GaCuO2 (#107), at p = 8 GPa | r²SCAN+D3(BJ)-ATM (remark: doubtful: the average over energy may be far from the value at the Fermi level itself, and can even change the other way) | density of states within about 0.2 eV of the Fermi level 0.318 states/eV per atom
ordered Ti0.5Zr0.5O2 (#65) | PW91 | lowest optical phonon at the zone centre (negative if imaginary) -203.9 cm⁻¹
ordered Cd0.75Hg0.25O (#221) | PBE | volume 14.0 Å³/atom
NiGaO3 (#148) | PET-OMat-S (machine-learned potential) (remark: not the ground state) | elastic constant C11 247.0 GPa | elastic constant C12 160.9 GPa | elastic constant C13 99.77 GPa | elastic constant C33 245.6 GPa | elastic constant C44 11.35 GPa
NiCo2Si6 (#139) | optB88-vdW | volume 13.3 Å³/atom
AlGa2ScO6 (#146) | WC (remark: doubtful: it includes the strain energy of another functional's geometry) | formation energy -2.60 eV/atom
In2Zn2O5 (#194) | MACE-MPA-0 (machine-learned potential) | lowest optical phonon at the zone centre (negative if imaginary) 34.60 cm⁻¹
SrPdF4 (I4/mcm) | PBE | density 4.736 g/cm³ | mean distance to the nearest neighbour 2.100 Å | lattice constant a 5.922 Å | lattice constant c 10.80 Å | mean distance from the Sr site to its 8 nearest neighbours 2.541 Å [measured: density 4.97 g/cm³ (KBrF4 type, pycnometry), a = 5.793, c = 10.747 Å (KBrF4 type)]
BaCaFeH6 (F-43m) | PBEsol | electron effective mass 1.31 m_e
ordered ZnTe0.5S0.5 (#115) | PBEsol | theoretical band gap 0.91 eV [measured: ZnTe0.5S0.5 (alloy): band gap 2.36 eV]
Al3InMg2O8 (#8), -2.4% equibiaxial strain in (100), other strain components zero | PET-OMAD-S+D3(BJ) (machine-learned potential) | energy relative to the unstrained cell 17.20 meV/atom | mean in-plane stress, positive in tension -11.84 GPa
chalcopyrite AlCuS2, in the unit cell of CuGaS2 | PBE+D3(BJ) | electron effective mass 0.21 m_e [measured: unstrained AlCuS2 (I-42d): electron mass 0.12 m_e (single crystal, exciton reflectivity analysis)]
GeSi2 (#164), -2.4% [1-100] uniaxial strain | PBEsol | mean transverse strain 0.531 %
beta-tin Si | PBE | density of states within about 0.2 eV of the Fermi level 0.349 states/eV per atom | mean Fermi velocity 12.80 10⁵ m/s
face-centered cubic Ag | RPBE | volume 18.5 Å³/atom [measured: volume 17.06 Å³/atom (diffraction)]
Fe5B2P (#140), +3% equibiaxial strain in (001) | rev-vdW-DF2 | density of states within about 0.4 eV of the Fermi level 0.987 states/eV per atom | spin polarisation near the Fermi level -40.37 % | largest spin moment on one atom 1.895 μB [measured: unstrained Fe5B2P (tetragonal, I4/mcm): ordered moment 1.73 μB (for Fe, magnetization)]
ZnWO4 (P2/c), -1% biaxial strain in the (100) plane | PBE | energy relative to the unstrained cell 1.855 meV/atom | mean in-plane stress, positive in tension -2.373 GPa
layered CoLiO2 (#166), +3% [0001] uniaxial strain | SevenNet-0 (machine-learned potential) | energy relative to the unstrained cell 2.350 meV/atom | uniaxial stress, positive in tension 3.102 GPa
Co3MgO4 (#6) | PBEsol | volume 11.0 Å³/atom
ordered AlAs0.5Sb0.5 (#115), -1% [100] uniaxial strain | LDA | volume 25.1 Å³/atom
Li5Ti2Ni5O12 (C2) | PBE+U | magnetic moment 0.04 μB/atom
ordered Hf0.75Ti0.25O2 (#121), -1.2% [110] uniaxial strain | PBE | volume 11.1 Å³/atom
MoTiC2 (#123), in the unit cell of TiZrC2 | PBEsol | density of states within about 0.2 eV of the Fermi level 0.490 states/eV per atom | mean Fermi velocity 5.428 10⁵ m/s | shear modulus (Hill average) 144.4 GPa | Young's modulus (Hill average) 336.9 GPa | elastic constant C11 359.4 GPa | elastic constant C12 70.01 GPa
TaNSe (P21/c), +0.8% uniaxial strain along [010] | PBEsol | volume 14.4 Å³/atom